DFT results

Within DFT-PBEsol, Fe₃Co₂ (space group I4/mmm, no. 139) (+2.25% biaxial strain in the (001) plane, other dimensions held) (remark: doubtful) is found to have an electronic density of states near the Fermi level (within about 0.2 eV) of 0.676 states/eV per atom, a spin polarization near EF of -56.86 % and a strain energy Es of 15.16 meV/atom.

Within HSE06@PBE, Li3N (space group P6/mmm) (-0.5% biaxial strain in the (0001) plane) is found to have a calculated band-gap energy of 2.10 eV. In experiments on unstrained Li3N (hexagonal alpha-Li3N, P6/mmm), the band gap is 2.18 eV (single crystal, optical measurement).

Within PET-OMat-S+D3(BJ) (machine-learned potential), InGa₂Sb₃ (space group P6₃mc, no. 186) is found to have an isotropic shear modulus μ (Hill approximation) of 23.41 GPa, a VRH-averaged elastic modulus E of 59.92 GPa, an elastic stiffness constant C11 of 78.13 GPa, an elastic stiffness constant C12 of 33.99 GPa, an elastic stiffness constant C13 of 22.03 GPa and an elastic stiffness constant C33 of 96.16 GPa.

2H-ScCuO₂ (-2.4% biaxial strain in the (10-10) plane) was studied in rigid-ion Morse (force field), where its atomic volume equals 12.1 Å³ per atom. When unstrained ScCuO2 (P63/mmc) is measured, the volume is 12.78 Å³/atom (11 K, diffraction).

SbO2 (space group P42/mnm) was studied in DFT-PBEsol, where its electronic density of states near the Fermi level (within about 0.2 eV) equals 0.319 states/eV per atom and its total-energy difference E − E_C2/c equals 182.4 meV/atom.

Na₂O (space group Pn3̄m, no. 224) was studied in PBEsol+D3, where its calculated smallest direct gap equals 0.662 eV.

In4GaAlN6 (space group Cm) was studied in DFT-PBEsol, where its calculated smallest direct gap equals 0.398 eV.

Si (space group Ia-3) (-1% biaxial strain in the (001) plane) was studied in SCC-DFTB (tight binding), where its strain energy Es equals 2.567 meV/atom and its average in-plane stress (tensile positive) equals -2.260 GPa.

Within DFT-PBEsol, tetragonal La₂CoO₄ (space group I4/mmm, no. 139) (spins ferromagnetic) (remark: doubtful: the average over energy may be far from the value at the Fermi level itself, and can even change the other way) is found to have an electronic density of states near the Fermi level (within about 0.4 eV) of 0.328 states/eV per atom.

Within DFT-PBEsol, Zn₃S₂Se (space group Imm2, no. 44) (-3% biaxial strain in the (010) plane, other dimensions held) (remark: without LO-TO splitting) is found to have a highest phonon wavenumber at q = 0 (without LO–TO splitting) of 356 cm-1.

Within MACE-MPA-0 (machine-learned potential), Fe₃Co₆GeSi₂ (space group P3̄m1, no. 164) (remark: without LO-TO splitting) is found to have a highest phonon wavenumber at q = 0 (without LO–TO splitting) of 296 cm-1.

ordered PbZr₀.₅Ti₀.₅O₃ (space group P4/mmm, no. 123) was studied in DFT-PBEsol, where its lowest zone-center optical phonon frequency (negative if imaginary) equals -255.1 cm-1.

Within SevenNet-l3i5 (machine-learned potential), ScLuO3 (space group R-3c) is found to have an atomic volume of 13.4 Å³ per atom.

Within DFT-PBE, Mn2HgTe3 (space group I-4m2) (spins ferromagnetic) is found to have an atomic volume of 34.0 Å³ per atom.

ordered Cd₀.₈Zn₀.₂Se (space group I4̄m2, no. 119) (+1.6% uniaxial strain along [001], other dimensions held) was studied in DFT-r2SCAN, where its CBM effective mass equals 0.10 m0.

Within revPBE, Pt₂Co₃AgAl₆ (space group P3̄m1, no. 164) is found to have an electronic density of states near the Fermi level (within about 0.4 eV) of 0.477 states/eV per atom, a spin polarization near EF of -8.49 % and a largest on-site spin moment of 1.038 μB.